Computed values

Cu2RhI6 (R-3)
functional: rVV10
V/N: 30.0 Å³/atom

NiPtF6 (R-3)
functional: PBEsol
V/N: 11.9 Å³/atom
experiment: volume = 12.00 Å³/atom (diffraction)

Na2CsAs (R-3m, No. 166)
functional: PBEsol+D3
V/N: 31.6 Å³/atom

Co2La2CSi2 (C2/m, No. 12)
functional: r2SCAN
V/N: 17.6 Å³/atom

ordered In0.75Ga0.25Te0.25S0.75 (Pm, No. 6), +0.5% equibiaxial strain in (001)
functional: r2SCAN
V/N: 26.3 Å³/atom

AuGeSb (F-43m, No. 216), ε_[110] = +1%, uniaxial
functional: r2SCAN
V/N: 23.4 Å³/atom

Ca2CuGe2 (C2/m), -1% uniaxial strain along [100]
functional: r2SCAN
V/N: 21.1 Å³/atom

GeTiO4 (C2, No. 5)
functional: MACE-MPA-0 (machine-learned potential)
V/N: 20.7 Å³/atom

Co3Si (P63/mmc, No. 194)
functional: GFN1-xTB (tight binding)
V/N: 10.5 Å³/atom

HfSnO4 (Pm)
functional: HSEsol
V/N: 11.3 Å³/atom

C15 Co2Nb (Fd-3m, No. 227)
functional: PBEsol
V/N: 12.2 Å³/atom
experiment: volume = 12.95 Å³/atom (diffraction)

SnC2N4 (Pn-3m, No. 224)
functional: HSE06
V/N: 27.5 Å³/atom

Al6MoNb (P4/mmm, No. 123), ε_[001] = -1.5%, uniaxial
functional: PBEsol
V/N: 15.1 Å³/atom

BaAl (P-1)
functional: r2SCAN
V/N: 36.1 Å³/atom

Pb2Ag6Ca (P4/mmm, No. 123)
functional: MACE-MPA-0 (machine-learned potential)
V/N: 23.0 Å³/atom

Y3La5Sb8 (R-3m, No. 166), +0.75% equibiaxial strain in (0001)
functional: HSE06
V/N: 33.1 Å³/atom

NiB4 (R-3m, No. 166), +1.6% equibiaxial strain in (0001)
functional: r2SCAN
V/N: 7.4 Å³/atom

In2B2As3Sb (Fmm2), at 0.5 GPa
functional: r2SCAN
V/N: 21.5 Å³/atom

anorpiment (arsenious sulfide), external pressure of 0.5 GPa
functional: r2SCAN+D3(BJ)
V/N: 23.9 Å³/atom
experiment: As2S3 (P-1) at ambient pressure: volume = 24.42 Å³/atom (diffraction)

SeS (selenium monosulfide) (P1, No. 1), +3% equibiaxial strain in (001)
functional: PET-MAD-S 1.6+D3(BJ) (machine-learned potential)
V/N: 28.2 Å³/atom

CoMn5 (Amm2, No. 38)
functional: PBEsol
V/N: 10.2 Å³/atom

Al2In2NAs3 (Pmm2, No. 25)
functional: GFN1-xTB (tight binding)
remark: doubtful: it relaxed to a cell whose proportions differ from the given one's by over 8%
V/N: 20.3 Å³/atom

Sn4Si9C (Cm, No. 8), ε_[001] = -1.6%, uniaxial
functional: PBEsol
V/N: 21.2 Å³/atom

SnCdSTe (I-4m2, No. 119)
functional: PET-OMat-S (machine-learned potential)
V/N: 27.0 Å³/atom

TaLaCa2O6 (R-3, No. 148)
functional: HSE06
V/N: 14.4 Å³/atom

La2PbI2 (R-3m)
functional: HSE06+D3
V/N: 40.9 Å³/atom

ordered PbZnSe0.5Te1.5 (P-4m2, No. 115)
functional: LDA
V/N: 32.1 Å³/atom

Mo2TiSi3Ge3 (C2, No. 5), ε_[010] = +2.4%, uniaxial
functional: LDA
V/N: 14.3 Å³/atom

LiIO3 (lithium iodate) (P63, No. 173), ε_[0001] = -1%, uniaxial
functional: MACE-MPA-0 (machine-learned potential)
V/N: 13.8 Å³/atom
experiment: unstrained LiIO3 (P63): volume = 13.44 Å³/atom (diffraction)

ordered TaMo0.75W0.25 (P4/mmm, No. 123)
functional: r2SCAN
V/N: 16.7 Å³/atom

diamond-cubic germanium
functional: MS2
V/N: 22.8 Å³/atom
experiment: volume = 22.63 Å³/atom (diffraction)

ordered HgMn3S3.5Se0.5 (P3m1, No. 156)
functional: PBEsol
remark: not the ground state
V/N: 22.6 Å³/atom